Computed values

At the GGA-PBEsol level, the (112̄0) face of rhombohedral RbCrSe₂ [R3̄m] (7.6 Å thick) shows a VBM depth below vacuum of 3.18 eV.

According to r²SCAN, arsenic substituting for germanium in hexagonal Ni₂Ge (dinickel germanide) [P6₃/mmc] (substituted fraction x = 1/12) has an energy of substitution of 0.31 eV.

At the DFT-LDA level, a neutral antimony vacancy (site 2 of 3) in trigonal ordered AlAs₀.₂₅Sb₀.₇₅ [P3m1] (72-atom host supercell) (remark: doubtful: the moment doesn't fit the electron count, so bands are partly filled on this k-mesh) shows a total spin moment per cell of 0.672 μB and a maximum local spin moment of 0.032 μB.

At the r²SCAN level, the (010) surface of Y3GeTe2 [C2/m] (6.3 Å film) shows a workfunction of 3.35 eV.

According to HSE, tetragonal ordered BaHf₀.₅Zr₀.₅S₃ [P4mm] has a computed band gap Eg of 1.27 eV.

At the HSE level, orthorhombic LaRu₂Sb₂ [Fmmm] shows a computed band gap Eg of 0.00 eV.

According to HSE, trigonal Sr₂CN₂F₂ [P3̄m1] has a computed band gap Eg of 4.97 eV.

According to PBEsol+DMFT, a neutral cobalt vacancy in D019 Co₃Pt (24-atom host supercell) has a largest long-lived d-shell local moment in the paramagnetic state of 1.171 μB and a maximum instantaneous local moment of a d shell of 1.761 μB.

At the SCAN level, Re3MoO12 [Pmmm] shows a density of states within about 0.4 eV of the Fermi energy of 0.206 states/eV per atom.

According to HSE, cubic TiRuAl₂ [F4̄3m] has a mean atomic volume of 14.1 Å³/atom.

At the r2SCAN+D4 level, nitrogen substituting for oxygen in tetragonal Na₂TlPO₄ [I4̄2m] (substituted fraction x = 1/16) shows a total spin moment per cell of 1 μB and a maximum local spin moment of 0.470 μB.

At the MS1 level, boron substituting for carbon in tetragonal Sc₂ZrAlC [P4/mmm] (substituted fraction x = 1/6) (remark: doubtful: it includes the strain energy of another functional's geometry) shows an energy of substitution of 1.23 eV.

According to GGA-PBEsol, monoclinic Ni₃AgCu₂Al₈ [Pm] has a mean atomic volume of 13.6 Å³/atom.

At the r2SCAN+rVV10 level, Hf substituting for Ta in TiTaCo2Al4 [P4mm] (1 in 4) shows an energy of substitution of -0.32 eV.

At the DFT-LDA level, scandium substituting for magnesium in orthorhombic MgPt₃O₆ [Cmmm] (substituted fraction x = 1/4) (remark: doubtful: the moment doesn't fit the electron count, so bands are partly filled on this k-mesh) shows a total spin moment per cell of 0.766 μB and a maximum local spin moment of 0.049 μB.

According to DFT-LDA, a neutral tungsten vacancy in tetragonal NbWGeSi₃ [P4mm] (24-atom supercell, elemental reference states) (remark: doubtful: it includes the strain energy of another functional's geometry) has an E_f of 3.76 eV.

At the r²SCAN level, trigonal Ru₃IrCo₃ [P3m1] shows a density of states within about 0.4 eV of the Fermi energy of 0.961 states/eV per atom, a degree of spin polarisation around EF of -16.14 % and a maximum local spin moment of 1.993 μB.

According to r2SCAN+D3(BJ), a sheet of In4Se3S [Pm] (1 layer) (remark: doubtful) has a conduction band minimum below the vacuum level of 4.20 eV.

According to WC, tetragonal Fe₂PdB₂ [P4/mbm] has a net magnetic moment μ of 0.81 μ_B/atom.

At the HSE level, orthorhombic K₂NaFeO₃ [Cmme] shows an a of 6.218 Å, a unit-cell parameter b of 11.03 Å and a cell parameter along the c axis of 6.671 Å.

According to GGA-PBEsol, Mg substituting for Ga (site 1 of 2) in GaB2P3 [P3m1] (1 in 8) has a density of states within about 0.4 eV of the Fermi energy of 0.091 states/eV per atom.

According to HSE, tin substituting for indium (site 1 of 3) in monoclinic In₃Ga₃P₂Sb₄ [Cm] (substituted fraction x = 1/9) has a density of states within about 0.4 eV of the Fermi energy of 0.100 states/eV per atom.

At the r²SCAN level, sulfur substituting for selenium (site 1 of 2) in hexagonal ScSe (scandium monoselenide) [P6₃/mmc] (substituted fraction x = 1/16) shows an a of 3.812 Å, a cell parameter along the c axis of 12.85 Å, an average bond length at the dopant site (6 nearest neighbors) of 2.520 Å and a volume change per atom of -0.817 %.

At the r²SCAN level, a neutral nitrogen self-interstitial in trigonal Ti₆CN [P3̄1c] (48-atom host supercell) shows a largest atomic shift in the host crystal of 0.080 Å.

At the PBEsol+D3(BJ) level, zinc substituting for gallium (site 3 of 6) in trigonal Ga₆P₅Sb [P3m1] (substituted fraction x = 1/18) (remark: doubtful: it includes the strain energy of another functional's geometry) shows an energy of substitution of 0.40 eV.

At the r²SCAN level, bromine substituting for sulfur (next to 2 Te and 1 Zr) in a sheet of ZrTeS₄ (substituted fraction x = 1/48) (remark: doubtful: the cells may differ in a second way, such as a distortion that only some of them made, so their differences needn't come from the stated change) shows an a of 3.744 Å, a unit-cell parameter b of 6.620 Å, a thickness d from the bottommost to the topmost atom of 3.550 Å, an average bond length at the dopant site (3 nearest neighbors) of 3.029 Å and a relative variation of the area per atom of 0.468 %.

At the r²SCAN level, monoclinic CsVSe₂ [C2/c] shows a formation energy from the elements of -1.20 eV per atom.

Experiment gives bulk ZnCN2 (I-42d) a band gap of 4.32 eV (indirect gap). At the HSE level, the (110) face of tetragonal ZnCN₂ (zinc carbodiimide) [I4̄2d] (15.5 Å thick) shows a computed band gap Eg of 4.44 eV.

At the GGA-PBEsol level, the (112̄0) face of trigonal ordered In₀.₇₅Al₀.₂₅Sb [P3m1] (9.1 Å thick) shows a conduction band minimum below the vacuum level of 3.85 eV.

At the r²SCAN level, the (110) face of cubic LiPF₆ (lithium hexafluorophosphate) [Fm3̄m] (12.9 Å thick) shows a surface energy γ of 0.23 J m⁻².

At the EAM (force field) level, the (112̄0) face of rhombohedral Co₂PdNi₅ [R3m] (6.3 Å thick) shows a surface energy γ of 1.96 J m⁻².

At the GGA-PBEsol level, lead substituting for indium (next to 6 Au and 4 Cu) in tetragonal Au₃CuIn₂ [P4mm] (substituted fraction x = 1/8) shows an energy of substitution of 0.74 eV.